Simulation summary

At the optB86b-vdW level, gallium trichloride (GaCl3) in #12 shows a lattice parameter a of 11.897 Å, a cell parameter along the b axis of 6.825 Å, a lattice parameter c of 6.950 Å and a beta of 125.46 degrees.

According to DFT (PBE), manganese distannide (MnSn2) in #140 has a lattice parameter a of 6.666 Å and a lattice parameter c of 5.436 Å. Experiment gives MnSn2 (I4/mcm) a = 6.659 Å (CuAl2 (C16) type, X-ray diffraction).

According to DFT (PBEsol), rock-salt SrS in Fm-3m has a formation energy from the elements of -2.20 eV atom⁻¹. Experiment gives SrS (Fm-3m) a formation enthalpy of -473 kJ/mol, or -2.45 eV/atom (298 K).

At the r2SCAN meta-GGA level, lithium metagermanate (Li2GeO3) in #36 (remark: the highest polar mode's) shows a frequency of the q = 0 transverse optical mode of 830 1/cm.

At the optB86b-vdW level, antifluorite potassium sulfide shows a volume of 33.1 A^3/atom. In the lab, K2S (Fm-3m) shows a volume of 33.65 Å³/atom (diffraction).

According to DFT (PBE), alpha-BeCl2 in Ibam has a lattice parameter a of 6.111 Å, a cell parameter along the b axis of 11.149 Å and a lattice parameter c of 5.251 Å. When it is measured, a = 5.285, b = 9.807, c = 5.227 Å (diffraction, on the paper's own axes).

According to rVV10, hexagonal Mn5Si3 has a formation energy from the elements of -0.28 eV atom⁻¹. In experiments on it, the formation enthalpy is -48 kcal/mol (D88, 298 K).

At the r2SCAN+rVV10 level, KGaSnSe4 in #23 shows a calculated smallest direct gap of 1.98 eV. In experiments on KGaSnSe4 (γ, cubic, Pa-3), the band gap is 2.1 eV.